Computed values

Ag2Al2TeSe3 (space group C2) by HSE06 -> energy of formation -0.69 eV per atom
Ti4ZnIn3 (space group P4/mmm) by r²SCAN -> shear modulus 65 GPa, Young's modulus 162 GPa
triclinic zinc molybdate by HSE06 -> static permittivity 9.1 [experimental value: static permittivity = 8.67 (ceramic, microwave frequency)]
pyrite-type nickel diarsenide by r²SCAN -> shear modulus 75 GPa, Young's modulus 187 GPa
Mn2Co3Al (space group P-3m1), double counting: fixed, bands: r2scan, kelvin: 600, wavelength: 5000 by r²SCAN+DMFT at 600 K with a fixed double counting, paramagnetic, from the conductivity under 0.5 eV -> plasma energy of the conductivity under 0.5 eV by DMFT 3.51 eV
Ta2Se (space group P4/nmm) by r²SCAN+rVV10 -> net moment 0.00 μB per atom
In2AlP3 (space group Imm2) by HSE06 -> calculated least direct gap 2.19 eV
In3AsP2 (space group Cc) by r²SCAN -> density 5.00 g/cm³, energy above competing phases 3 meV/atom, cohesive energy 3.19 eV/atom
SrTe2 (space group I4/mcm) by r²SCAN -> net moment 0.00 μB per atom
KCuHfS3 (space group Cmcm) by HSE06 -> calculated least direct gap 1.68 eV [experimental value: optical gap = 1.7 eV (roughly, at an unstated temperature, by diffuse reflectance, on a powder)]
TiWB2 (space group Amm2) by r²SCAN -> root-mean-square Fermi velocity 5.44 10⁵ m/s, plasma frequency along a 4.02 eV, plasma frequency along b 3.15 eV, plasma frequency along c 3.99 eV
gallium oxide (space group C2/m), temperature: 300 by Boltzmann equation in PET-MAD, on a structure that the potential relaxed and DFT didn't -> share of the lattice thermal conductivity that is tunnelling between modes at 300 K by the Boltzmann equation in a learned potential 1.86 %, share of the heat-carrying phonons' scattering that is by four-phonon collisions at 300 K by the Boltzmann equation in a learned potential 5.0 %, free path beyond which half of the heat is carried at 300 K by the Boltzmann equation in a learned potential 61.5 nm, lattice thermal conductivity along a at 300 K by the Boltzmann equation in a learned potential 12.38 W/(m K), lattice thermal conductivity along b at 300 K by the Boltzmann equation in a learned potential 21.13 W/(m K), lattice thermal conductivity along c at 300 K by the Boltzmann equation in a learned potential 16.51 W/(m K) [experimental value: Ga2O3 (β, C2/m): thermal conductivity = 21 W/(m K)]
monazite-type calcium selenate by HSE06 -> calculated band gap 5.89 eV
SrMg2Ga2N4 (space group P4/m), temperature: 300, mass of: Mg, mass: 70.0 by Boltzmann equation in the hybrid HSE06, with Mg's mass set to 70 -> mean lattice thermal conductivity at 300 K by the Boltzmann equation in HSE06, with one element's mass changed 6.91 W/(m K), lattice thermal conductivity in its best direction at 300 K by the Boltzmann equation in HSE06, with one element's mass changed 10.73 W/(m K), lattice thermal conductivity in its worst direction at 300 K by the Boltzmann equation in HSE06, with one element's mass changed 5.00 W/(m K), ratio of the best direction's lattice thermal conductivity to the worst's at 300 K by the Boltzmann equation in HSE06, with one element's mass changed 2.15, mean lattice thermal conductivity with one isotope of each element at 300 K by the Boltzmann equation in HSE06, with one element's mass changed 7.14 W/(m K), mean width of the phonons, as a share of their frequency, at 300 K by the Boltzmann equation in HSE06, with one element's mass changed 1.33 %
In3Se2 (space group R-3m) by r²SCAN+rVV10 -> plasma frequency along a 3.85 eV, plasma frequency along b 3.85 eV, plasma frequency along c 3.60 eV, highest plasma frequency of any direction 3.85 eV
InAl7As8 (space group F-43m) by AMSET without the carriers' screening of phonons (r²SCAN's bands fitted to HSE06's, with spin-orbit coupling) -> share of polar phonons in the pure crystal's scattering of electrons at 600 K 96 %, ratio of the best axis's peak power factor with electrons at 600 K by AMSET to the worst axis's at that doping 1.0, peak power factor with electrons at 600 K by AMSET along the best axis 29.2 μW/(cm K²), conductivity with 10¹⁹ electrons per cm³ at 600 K by AMSET 107 S/cm, mobility with 10¹⁹ electrons per cm³ at 600 K by AMSET 67 cm²/(V s)
BaGa2GeS6 (space group P1) by HISS -> calculated band gap by HISS 4.28 eV, calculated excess of the least direct gap over the band gap by HISS 0.13 eV [experimental value: BaGa2GeS6 (trigonal, R3): band gap = 3.26 eV]
NdBiO2Br2 (space group P4/nmm) by r²SCAN (remark: 4f moments left out) -> net moment 0.00 μB per atom
Sn3WO6 (space group C2/c) by DD-RSH-CAM with spin-orbit coupling -> calculated excess of the least direct gap over the band gap by DD-RSH-CAM 0.00 eV
CaAgZn (space group Pnma) by time-dependent r²SCAN -> main peak of electron energy loss by TDDFT 11.8 eV
Ag2CdGeS4 (space group Pna21) by strained cells' stresses (r²SCAN) -> longitudinal modulus, as AMSET was given it 79 GPa
aluminum monotelluride (space group R3m) by Boltzmann equation in r²SCAN+D4 -> share of the lattice thermal conductivity that is tunnelling between modes at 300 K by the Boltzmann equation in r2SCAN 0.08 %, mean lattice thermal conductivity in r2SCAN with dispersion forces at 300 K 17.2 W/(m K), mean width of the phonons, as a share of their frequency, at 300 K by the Boltzmann equation in r2SCAN 0.47 %, lattice thermal conductivity in its worst direction at 300 K by the Boltzmann equation in r2SCAN 1.32 W/(m K), ratio of the best direction's lattice thermal conductivity to the worst's at 300 K by the Boltzmann equation in r2SCAN 19.07
La2PdGa3 (space group Pmc21) by r²SCAN+rVV10 -> net moment 0.00 μB per atom
trigonal kalsilite (KAlSiO4) by HSE06 -> calculated least direct gap 6.30 eV, density 2.58 g/cm³, energy above competing phases -47 meV/atom [experimental value: KAlSiO4 (kaliophilite, orthorhombic): density = 2.6 g/cm³]
magnesium zirconate (space group R-3) by r²SCAN -> static permittivity 15.2
CuCdGaS3 (space group Cm) by strained cells' levels (r²SCAN, without spin-orbit coupling) -> holes' deformation potential 1.4 eV
Ca2ScO3 (space group Immm) by linear response in r²SCAN -> electron-phonon coupling λ 0.35
β-K2SO4-type barium orthosilicate by r²SCAN -> share of the positive part of the expansion at 300 K that modes with a negative Grüneisen parameter cancel, by r2SCAN 0.00 %, mean linear thermal expansion at 300 K in the full quasi-harmonic approximation by r2SCAN 16.1 10⁻⁶/K, mismatch between 5 × 10⁻⁶/K and the mean linear thermal expansion from 300 to 1000 K by r2SCAN 10.46 10⁻⁶/K
K2PtO2 (space group Immm) by r²SCAN -> density 5.91 g/cm³, energy above competing phases 10 meV/atom, cohesive energy 3.81 eV/atom
B20 iron germanide by PBEsol -> largest atomic moment 1.09 μB, magnetisation 0.49 T, size of the spin polarisation at Fermi level 82 %, lead of parallel spins over the best other order 24 meV per magnetic atom [experimental value: ordered moment = 1 μB (for Fe), saturation moment per atom = 0.5 μB (B20, bulk, field-saturated helimagnet)]
Ta4Ga2C (space group Pbam) by r²SCAN -> plasma energy in r2SCAN 3.54 eV, resistivity at 300 K of a square wire 8 nm wide in r2SCAN 27.1 μΩ cm, phonon-limited resistivity at 77 K by Ziman's formula in r2SCAN 7.72 μΩ cm, Drude lifetime of the electrons at 300 K in r2SCAN 8.6 fs, rise of the phonon-limited resistivity with temperature at 300 K in r2SCAN 0.364 % per K, ratio of the highest to the lowest resistivity by direction 5.43
NiRh2Zn3 (space group P4/mmm) by r²SCAN -> energy of formation -0.39 eV per atom